Simulation summary

| compound | symmetry | case | measured | theory | remark | valence band maximum below the vacuum level [eV] |
|---|---|---|---|---|---|---|
| diindium pentatelluride | Cmc2$_{1}$ | atomically thin sheet, 2 layers | - | r2SCAN+D3(BJ) | - | 5.2 |
| (11-20) ordered Ga$_{0.5}$Al$_{0.5}$Sb surface | P3m1 | 11.0 Å film | - | PBE0@PBE | - | 5.5 |
| MgZn3O4 | P3m1 | (11-20) surface, 8.1 Å film | - | vdW-DF-C09 | - | 5.9 |
| BiPO4 | Cmcm | (001) surface, 10.8 Å film | - | r2SCAN meta-GGA | - | 7.5 |
| (010) Ba$_{2}$LaO$_{6}$Sb surface | C2/m | 12.1 Å film | - | rev-vdW-DF2 | - | 5.1 |
| WMoTe4 | C2/m | sheet, 1 layer | - | rev-vdW-DF2 | - | 5.0 |
| GeO$_{3}$Ti | R-3 | atomically thin sheet, 2 layers | - | r2SCAN+rVV10 | doubtful: the cells may differ in a second way, such as a distortion that only some of them made, so their differences needn't come from the stated change | 5.6 |
| (001) rocksalt lead(II) telluride surface | Fm-3m | 12.9 Å film | PbTe (Fm-3m): ionisation energy = 5 eV (sum of gap and electron affinity) | r2SCAN meta-GGA | - | 4.7 |
| 3R-tungsten disulphide | - | atomically thin sheet, 2 layers | WS2 (R3m): ionisation energy = 5.74 eV (film, 1 layer) | DFT-LDA | doubtful | 5.6 |
| lithium gallium telluride | - | thin film exposing the (11-20) face, about 11 Å thick (on the ordered crystal's own axes), with S for the outermost Te | - | DFT (PBE) | - | 5.2 |
| Cs2SnCl6 | Fm-3m | (111) surface, 17.3 Å film | - | HSEsol | - | 7.8 |
| r-BN | R3m | sheet, 4 layers | - | DFT (PBE) | doubtful | 5.5 |